| formula | space group | theory | remark | result | lab value |
|---|---|---|---|---|---|
| NaSb | P21/c, No. 14 | r2SCAN-L | - | energy of formation -0.44 eV/atom | formation enthalpy -64 kJ/mol (298 K, thermochemical tables) |
| NaNO2 | Imm2 | revPBE+D3 | - | energy of formation -0.89 eV/atom | formation enthalpy -359 kJ/mol (rhombic, 298 K) |
| Li2In2SiSe6 | Cc | r2SCANh | - | calculated least direct gap 2.58 eV | band gap 2.54 eV (powder) |
| K3Cu3Th2S7 | Cmcm, No. 63 | hybrid DFT (HSE06) | - | calculated band gap 2.43 eV | optical gap 2.49 eV (at an unstated temperature, by optical spectroscopy) |
| mullite-type Bi2Fe4O9 | - | revPBE+D3 | D3 may have made this false | spin moment of Fe 3.56 μB; spin moment of O 0.17 μB | ordered moment 3.52 μB (single crystal, for Fe, 15 K, single-crystal neutron diffraction) |
| rock-salt sodium hydride | - | r2SCANh | - | volume 13.8 Å³/atom | volume 14.53 Å³/atom (diffraction) |
| Fe2VSn | Fm-3m, No. 225 | BEEF-vdW | - | volume 13.9 Å³/atom | volume 13.23 Å³/atom (diffraction) |
| GdC2 | I4/mmm | rev-vdW-DF2 | - | spin moment of Gd 6.81 μB | - |
| Er2CdS4 | Fd-3m | PBE0 | - | lattice constant a 11.155 Å | a = 11.198 Å (spinel) |
| cubic double perovskite barium magnesium tungstate | - | BLYP | without LO-TO splitting | top optical phonon 753 cm-1 | highest zone-centre phonon 817 cm⁻¹ (ordered perovskite, nu1 mode of WO6 octahedron, Raman) |
| SrGa2S4 (strontium gallium sulfide) | Fddd, No. 70 | BLYP | - | static permittivity 10.4 | static permittivity 14 (orthorhombic) |
| marcasite-type ruthenium diarsenide | Pnnm, No. 58 | r2SCAN0 | - | volume 16.4 Å³/atom | volume 16.61 Å³/atom (diffraction) |
| L12 Fe3Pt | Pm-3m | r2SCAN0 | - | net moment 2.44 μB/atom | saturation moment per atom 2.2 μB (Cu3Au (L1_2) type, ordered, extrapolated to 0 K, magnetization) |
| CsCl-type TiCo | - | B3LYP | - | spin moment of Ti 0.43 μB; spin moment of Co 1.64 μB | - |
| CaSnSiO5 | C2/c, No. 15 | BEEF-vdW | - | elastic constant C33 190 GPa; elastic constant C44 39.0 GPa; elastic constant C66 34.9 GPa | - |
| Nb3Ir | Pm-3n | r2SCAN0 | - | lattice constant a 5.128 Å | a = 5.135 Å (A15) |